First-principles data

crystal  space group  case  functional  remark  result  measured
orthorhombic GaCd2AgO4  Fmm2  -  BLYP  -  density of states within about 0.4 eV of the Fermi level 0.261 states/eV per atom  -
rhombohedral cadmium sulfide (CdS)  R3m  -  PBEsol  -  volume 25 Å³/atom  CdS (F-43m): volume = 24.81 Å³/atom (diffraction)
CaIn2Bi2  P63/mmc  -  HSE06  -  calculated band gap 0.0 eV  -
monoclinic In4SrBaO8  Pm  P = 8 GPa  r2SCAN  -  hole mass (harmonic mean over directions) 1.412 m_e  -
trigonal SnZrMoSe6  P312  -  rev-vdW-DF2  -  bulk modulus 38 GPa  -
CrB-type niobium monoboride  -  -  r2SCAN-L  -  volume 11 Å³/atom  volume = 11.39 Å³/atom (diffraction)
KIrTe2  R-3m  -  r2SCAN  -  shear modulus (Hill average) 27.71 GPa; Young's modulus (Hill average) 69.95 GPa; elastic constant C11 124.0 GPa; elastic constant C12 36.54 GPa; elastic constant C13 27.10 GPa  -
orthorhombic Zn3MgSe3Te  Amm2  -  HSE06  -  mean electron mass 0.15 m_e  -
Na2AgTlF6  R3  -1% biaxial strain in the (11-20) plane  B3LYP  -  calculated smallest direct gap 3.128 eV  -
tetragonal InSnO4  I-4m2  -3.6% biaxial strain parallel to (110)  r2SCAN  -  lattice constant a 4.094 Å; lattice constant c 10.09 Å; density 5.861 g/cm³; mean distance to the nearest neighbour 2.054 Å; shortest distance from In to its first shell of neighbours 2.107 Å; longest distance from In to its first shell of neighbours 2.214 Å  -
rhombohedral SnRaCl6  R-3  -  MS1  -  energy of formation -1.6 eV/atom  -
triclinic InAu2Sb  P-1  -  optB88-vdW  doubtful: it includes the strain energy of another functional's geometry  energy relative to the Pm order 1.339 meV/atom  -
rhombohedral W2Ba3O9  R-3m  -  HSE06  -  calculated smallest direct gap 4.175 eV  -
tetragonal Sn2TiMnLa  I-4m2  -  r2SCAN  doubtful  net moment 0.4 μB/atom  -
monoclinic Zn3Cd3SeTe5  P2/m  -  r2SCAN  -  mean distance from the Cd site to its 6 nearest neighbours 2.994 Å  -
orthorhombic Al2PtRu  Pmmm  P4/mmm atomic arrangement with 33% mixed pairs  mBEEF  -  density of states within about 0.4 eV of the Fermi level 0.216 states/eV per atom  -
cubic GaRhFeZr  F-43m  -  PBEsol  -  lowest optical phonon at the zone centre (negative if imaginary) 193.0 cm⁻¹  -
monoclinic Cd4La4SiGe3  C2  -  PET-MAD-S 1.6 (machine-learned potential)  -  shear modulus (Hill average) 29.31 GPa; Young's modulus (Hill average) 76.51 GPa; Poisson's ratio (Hill average) 0.305; longitudinal speed of sound in a polycrystal 3.934 km/s; transverse speed of sound in a polycrystal 2.083 km/s; elastic Debye temperature 235.1 K  -
TeO2  Ima2  -  HSE06+D3  -  density 5.278 g/cm³; mean distance to the nearest neighbour 1.868 Å; lattice constant a 6.864 Å; lattice constant b 13.08 Å; lattice constant c 4.475 Å; mean distance from the Te site to its 3 nearest neighbours 1.935 Å  TeO2 (P41212): density = 5.9 g/cm³
tetragonal CrLaCl2F4  I4/mmm  -  r2SCAN+rVV10  -  largest spin moment on one atom 2.531 μB; orbital moment of the most magnetic element -0.030 μB  -
orthorhombic Ru3Mn  Pmmn  -1.2% biaxial strain parallel to (001)  PBEsol  -  density of states within about 0.2 eV of the Fermi level 0.896 states/eV per atom; energy relative to the unstrained cell 8.034 meV/atom; mean in-plane stress, positive in tension -8.590 GPa  -
PdIn2  Fm-3m  -  HSE06  -  bulk modulus 86 GPa  -
orthorhombic NiCuNb  Pma2  -  LDA  -  density of states within about 0.4 eV of the Fermi level 1.323 states/eV per atom  -
D022 NbAl3  I4/mmm  -  HISS  -  calculated band gap 0.0 eV  NbAl3 (phase not stated): band gap = 0 eV (metallic, no gap)